PBEsol run on Zn2Hg2SeSTe2 (No. 25) finished: crystallographic density Dx = 6.822 g cm⁻³, average nearest-neighbour interatomic distance = 2.516 angstrom, cell parameter a = 4.213 angstrom, lattice constant b = 8.581 angstrom, c-axis lattice parameter = 6.047 angstrom, mean bond length between the Zn site and its 4 nearest neighbours = 2.528 angstrom
PBEsol run on TaTiSiGe (No. 6) finished: crystallographic density Dx = 8.933 g cm⁻³, average nearest-neighbour interatomic distance = 2.522 angstrom, cell parameter a = 5.042 angstrom, lattice constant b = 3.727 angstrom, c-axis lattice parameter = 6.519 angstrom, conventional unit cell angle β = 90.38 degrees
PBE run on cobalt nitride (Co3N4) (No. 227) finished: crystallographic density Dx = 6.278 g cm⁻³, average nearest-neighbour interatomic distance = 1.833 angstrom, cell parameter a = 7.898 angstrom, mean bond length between the N site and its 4 nearest neighbours = 1.894 angstrom
PBE run on H2PbFe2As2O10 (No. 12), spins alternating (110) planes finished: crystallographic density Dx = 5.133 g cm⁻³, average nearest-neighbour interatomic distance = 1.626 angstrom [lab value: H2PbFe2As2O10 (carminite, Cccm): density = 5.46 g/cm³ (X-ray density from cell)]
rev-vdW-DF2 run on TeMo3O12 (Pm) finished: crystallographic density Dx = 5.028 g cm⁻³, average nearest-neighbour interatomic distance = 1.803 angstrom, cell parameter a = 3.857 angstrom, lattice constant b = 3.755 angstrom, c-axis lattice parameter = 13.85 angstrom, conventional unit cell angle β = 90.61 degrees
PBE run on titanium tungsten oxide (Ti3WO8) (No. 1) finished: crystallographic density Dx = 6.238 g cm⁻³, average nearest-neighbour interatomic distance = 1.974 angstrom, cell parameter a = 4.905 angstrom, lattice constant b = 4.927 angstrom, c-axis lattice parameter = 5.117 angstrom, mean bond length between the Ti site and its 7 nearest neighbours = 2.058 angstrom
PBEsol run on MgZnH3F (Amm2) finished: crystallographic density Dx = 3.139 g cm⁻³, average nearest-neighbour interatomic distance = 1.830 angstrom, cell parameter a = 2.878 angstrom, lattice constant b = 6.301 angstrom, c-axis lattice parameter = 6.516 angstrom, mean first-shell distance ⟨R⟩ for the Zn site = 1.706 angstrom
PBE run on neodymium oxysulfide (No. 164) finished: crystallographic density Dx = 6.365 g cm⁻³, average nearest-neighbour interatomic distance = 2.482 angstrom, cell parameter a = 3.950 angstrom, c-axis lattice parameter = 6.806 angstrom, mean bond length between the Nd site and its 4 nearest neighbours = 2.363 angstrom [lab value: density = 6.22 g/cm³, a = 3.946, c = 6.788 Å (powder XRD)]
PBE run on ScAlBN3 (No. 156) finished: crystallographic density Dx = 3.321 g cm⁻³, average nearest-neighbour interatomic distance = 1.780 angstrom, cell parameter a = 3.089 angstrom, c-axis lattice parameter = 15.10 angstrom, mean bond length between the Sc site and its 4 nearest neighbours = 2.029 angstrom
PBE run on WS3 (Pm-3m) finished: crystallographic density Dx = 4.529 g cm⁻³, average nearest-neighbour interatomic distance = 2.341 angstrom, cell parameter a = 4.683 angstrom, mean bond length between the S site and its 2 nearest neighbours = 2.341 angstrom
PBE+D3(BJ) run on cadmium copper oxide (CdCuO2) (No. 11) finished: crystallographic density Dx = 6.737 g cm⁻³, average nearest-neighbour interatomic distance = 1.992 angstrom, cell parameter a = 3.514 angstrom, lattice constant b = 3.963 angstrom, c-axis lattice parameter = 7.362 angstrom, conventional unit cell angle β = 90.14 degrees
PBEsol run on B7N2P3As2 (No. 44) finished: crystallographic density Dx = 3.960 g cm⁻³, average nearest-neighbour interatomic distance = 1.857 angstrom, cell parameter a = 3.080 angstrom, lattice constant b = 3.086 angstrom, c-axis lattice parameter = 30.57 angstrom, mean first-shell distance ⟨R⟩ for the B site = 1.860 angstrom
PBE run on TaGeSi (No. 107) finished: crystallographic density Dx = 9.973 g cm⁻³, average nearest-neighbour interatomic distance = 2.735 angstrom, cell parameter a = 3.345 angstrom, c-axis lattice parameter = 8.386 angstrom, mean bond length between the Ta site and its 10 nearest neighbours = 2.755 angstrom
PBEsol run on lead tin titanium sulfide (Pb2SnTiS6) (No. 38), at 4 GPa finished: crystallographic density Dx = 5.828 g cm⁻³, average nearest-neighbour interatomic distance = 2.395 angstrom, shortest bond length from Ti to its first coordination sphere = 2.235 angstrom, longest center-to-vertex distance in the Ti coordination polyhedron = 2.356 angstrom, volume change = -19.04 %
PBEsol run on Pb2AlNbO6 (P4/mmm) finished: crystallographic density Dx = 8.622 g cm⁻³, average nearest-neighbour interatomic distance = 2.083 angstrom, cell parameter a = 3.944 angstrom, c-axis lattice parameter = 7.804 angstrom, mean bond length between the Pb site and its 12 nearest neighbours = 2.786 angstrom
PBEsol run on intermetallic LiNiAl2 (No. 225) finished: crystallographic density Dx = 4.006 g cm⁻³, average nearest-neighbour interatomic distance = 2.525 angstrom, cell parameter a = 5.831 angstrom, mean bond length between the Ni site and its 8 nearest neighbours = 2.525 angstrom
PBEsol run on strontium tin titanium oxide (Sr2SnTiO6) (No. 225), +2.4% uniaxial strain along [110] finished: crystallographic density Dx = 5.708 g cm⁻³, average nearest-neighbour interatomic distance = 2.126 angstrom, shortest bond length from Ti to its first coordination sphere = 1.934 angstrom, longest center-to-vertex distance in the Ti coordination polyhedron = 1.961 angstrom, average lateral strain = -0.594 %
PBE run on PbGePBi (No. 160) finished: crystallographic density Dx = 6.742 g cm⁻³, average nearest-neighbour interatomic distance = 2.728 angstrom, cell parameter a = 4.665 angstrom, mean bond length between the Ge site and its 4 nearest neighbours = 2.736 angstrom
r2SCAN run on molybdenum lead sulfide (MoPbS4) (No. 65) finished: crystallographic density Dx = 5.115 g cm⁻³, average nearest-neighbour interatomic distance = 2.434 angstrom, cell parameter a = 8.433 angstrom, lattice constant b = 8.496 angstrom, c-axis lattice parameter = 3.909 angstrom, mean bond length between the Pb site and its 6 nearest neighbours = 2.745 angstrom
PBE run on gamma′-tetracobalt nitride (remark: doubtful) finished: crystallographic density Dx = 8.051 g cm⁻³
PBE run on Al4AsPTe3 (No. 187) finished: crystallographic density Dx = 4.117 g cm⁻³, average nearest-neighbour interatomic distance = 2.625 angstrom, cell parameter a = 8.348 angstrom, c-axis lattice parameter = 3.987 angstrom, mean bond length between the Te site and its 4 nearest neighbours = 2.723 angstrom
PBE run on vanadium hafnium molybdenum sulfide (V2HfMoS8) (No. 65) finished: crystallographic density Dx = 4.538 g cm⁻³, average nearest-neighbour interatomic distance = 2.356 angstrom, cell parameter a = 8.245 angstrom, lattice constant b = 8.333 angstrom, c-axis lattice parameter = 6.740 angstrom, mean bond length between the S site and its 3 nearest neighbours = 2.410 angstrom
PBEsol run on rubidium lithium tantalum oxide (RbLiTa2O6) (No. 155) finished: crystallographic density Dx = 7.386 g cm⁻³, average nearest-neighbour interatomic distance = 2.106 angstrom, cell parameter a = 5.570 angstrom, c-axis lattice parameter = 13.82 angstrom, mean bond length between the Rb site and its 12 nearest neighbours = 2.807 angstrom
PBE run on Y2In3BN6 (No. 8) finished: crystallographic density Dx = 5.714 g cm⁻³, average nearest-neighbour interatomic distance = 2.002 angstrom, cell parameter a = 12.31 angstrom, lattice constant b = 3.710 angstrom, c-axis lattice parameter = 7.911 angstrom, conventional unit cell angle β = 96.78 degrees